Shear modulus: theory against experiment

LaNi5 (P6/mmm): calculated: DFT-LDA 68 GPa | measured: 59.2 GPa (ultrasound); 55.5 GPa (single crystal); 62.34 GPa (polycrystal, 0 K, resonant ultrasound)
fluorite-type BaF2: calculated: PBE0 25.8 GPa; vdW-DF3-opt2 24.9 GPa; r²SCAN 26 GPa; rVV10 24.6 GPa; GGA-PBE 23.78 GPa; revPBE+D3 22.9 GPa; DFT-LDA 27.08 GPa; HSE 25.65 GPa | measured: 25.5 GPa (298 K, ultrasonic pulse superposition); 25 GPa (cubic, polycrystal, 293 K)
SnS (Pnma): calculated: PET-MAD-S 1.6 (machine-learned potential) 16.05 GPa; GGA-PBEsol 24.61 GPa; DFT-LDA 26.35 GPa | measured: 14.5 GPa (ultrasonic pulse echo); 23.1 GPa (at room temperature, from the speeds of sound, on a sintered polycrystal); 23.11 GPa (polycrystal, 97% dense, ultrasonic speeds)
Sr3GaSb3 (P21/c): calculated: r2SCAN+rVV10 23.9 GPa | measured: 22.3 GPa (polycrystal, 98% dense, 300 K, ultrasonic sound velocities)
α-quartz-type AlPO4: calculated: r2SCAN+rVV10 33 GPa; r²SCAN 33 GPa | measured: 33 GPa (berlinite, 298 K, isotropic average, constant electric field)
α-cristobalite SiO2 (P41212): calculated: HSE 44.09 GPa; SevenNet-l3i5 (machine-learned potential) 40.77 GPa; DFT-LDA 38.12 GPa; GGA-PBE 41.26 GPa; r²SCAN 42.6 GPa; rev-vdW-DF2 40.52 GPa; BKS (force field) 39.74 GPa; GGA-PBEsol 39.7 GPa | measured: 39.1 GPa (Hill average of Brillouin-scattering elastic constants)
β-Ga2O3 (C2/m): calculated: DFT-LDA 77.6 GPa; HSE 79.7 GPa; r2SCAN+D3 80.3 GPa; GGA-PBEsol 72.68 GPa; HSEsol 82.7 GPa; B3LYP 76.3 GPa; GGA-PBE 68.8 GPa; PBE0 79.9 GPa | measured: 88 GPa (β, 298 K, Voigt average of measured single-crystal stiffnesses); 79.9 GPa (single crystal, resonant ultrasound spectroscopy)
hcp Mg (P63/mmc): calculated: PBE0 25 GPa; GGA-PBEsol 20.06 GPa; GGA-PBE 19.02 GPa; AM05 19.4 GPa; vdW-DF-cx 18.1 GPa; r²SCAN 22.3 GPa; BEEF-vdW 18.2 GPa; revTPSS 20.2 GPa | measured: 17.2 GPa (293 K, isotropic aggregate)